{"compound": "Fe3Co3Ni", "space_group": "Fmm2", "method": "EAM (force field)", "volume per atom [Å³ per atom]": 11.3}
{"compound": "Cu3Ag", "space_group": "P4/nmm", "method": "r²SCAN", "volume per atom [Å³ per atom]": 13.0}
{"compound": "La2S3", "space_group": "R-3c", "method": "OFR2", "volume per atom [Å³ per atom]": 28.7, "experimental value": "La2S3 (Pnma): volume 25.78 Å³/atom (diffraction)"}
{"compound": "SnBi2O5", "space_group": "Cmc21", "method": "HSE06", "volume per atom [Å³ per atom]": 16.3}
{"compound": "Cu6Ni6RhCo", "space_group": "Pm", "method": "GGA-PBEsol", "volume per atom [Å³ per atom]": 11.1}
{"compound": "HgAgSI", "space_group": "Pmma", "method": "BEEF-vdW", "volume per atom [Å³ per atom]": 32.0, "experimental value": "volume 29.06 Å³/atom (diffraction)"}
{"compound": "CsRbH2Cl4", "space_group": "I422", "method": "GGA-PBEsol", "volume per atom [Å³ per atom]": 27.6}
{"compound": "MoHfSi4", "space_group": "P4/mmm", "method": "GGA-PBEsol", "volume per atom [Å³ per atom]": 14.5}
{"compound": "Cu2AlTeSe2", "space_group": "Cmc21", "method": "GGA-PBEsol", "volume per atom [Å³ per atom]": 22.4}
{"compound": "Ga3Cu3Rh", "space_group": "P63/m", "method": "r²SCAN", "volume per atom [Å³ per atom]": 13.1}
{"compound": "Ag2SiAs2", "space_group": "I-42d", "method": "HSE06", "volume per atom [Å³ per atom]": 20.7}
{"compound": "ordered LiHf0.5Ti0.5RhPb", "space_group": "P-4m2", "method": "MACE-MPA-0+D3(BJ) (machine-learned potential)", "volume per atom [Å³ per atom]": 16.2}
{"compound": "ordered Sc0.6In0.2Ga0.2N", "space_group": "Imm2", "method": "r²SCAN", "volume per atom [Å³ per atom]": 11.3}
{"compound": "Ta3Mo", "space_group": "I4/mmm", "method": "r2SCAN+SOC", "volume per atom [Å³ per atom]": 17.3}
{"compound": "RhKCs2Cl6", "space_group": "Fm-3m", "method": "LDA", "volume per atom [Å³ per atom]": 27.1}
{"compound": "ordered Sn0.5Si2.5N4", "space_group": "F-43m", "method": "SOGGA", "volume per atom [Å³ per atom]": 9.0}
{"compound": "Cu12PtNi", "space_group": "P-1", "method": "GGA-PBEsol", "volume per atom [Å³ per atom]": 11.6}
{"compound": "ordered In0.5Ga0.5S", "space_group": "Cm", "method": "HSE06+D3", "volume per atom [Å³ per atom]": 23.6}
{"compound": "AgCd2GaSe4", "space_group": "Cm", "method": "r²SCAN", "volume per atom [Å³ per atom]": 26.9}
{"compound": "Cu2AuI2Br2", "space_group": "Cmm2", "method": "r²SCAN", "volume per atom [Å³ per atom]": 29.4}
{"compound": "V2PtTe6", "space_group": "C2/m", "method": "r2SCAN+D3(BJ)", "volume per atom [Å³ per atom]": 25.9}
{"compound": "Al5Rh6Mn", "space_group": "Cmmm", "method": "r²SCAN", "volume per atom [Å³ per atom]": 13.3}
{"compound": "In2TeS5", "space_group": "P1", "method": "r²SCAN", "volume per atom [Å³ per atom]": 29.0}
{"compound": "Al4Ni3Ru2Ti", "space_group": "P4mm", "method": "GGA-PBEsol", "volume per atom [Å³ per atom]": 12.6}
{"compound": "Cu2PtPd", "space_group": "P4/mmm", "method": "PET-OMAD-S (machine-learned potential)", "volume per atom [Å³ per atom]": 13.1}
{"compound": "Ca3STe2", "space_group": "P63/mmc", "method": "GGA-PBEsol", "volume per atom [Å³ per atom]": 28.3}
{"compound": "Al3Ga5P2Sb6", "space_group": "Pm", "method": "GGA-PBEsol", "volume per atom [Å³ per atom]": 26.6}
{"compound": "GaBaLiP2", "space_group": "C2/m", "method": "HSE06", "volume per atom [Å³ per atom]": 22.1}
{"compound": "Sr8Ir4Co3Pt", "space_group": "R3m", "method": "SevenNet-l3i5 (machine-learned potential)", "volume per atom [Å³ per atom]": 32.8}
{"compound": "Ir2MnHf", "space_group": "Fm-3m", "method": "GGA-PBEsol", "volume per atom [Å³ per atom]": 15.5}
{"compound": "Pb3SnS4", "space_group": "C2/m", "method": "GGA-PBEsol", "volume per atom [Å³ per atom]": 25.1}
{"compound": "1T-CrTe2", "space_group": "P-3m1", "method": "LDA", "volume per atom [Å³ per atom]": 24.2}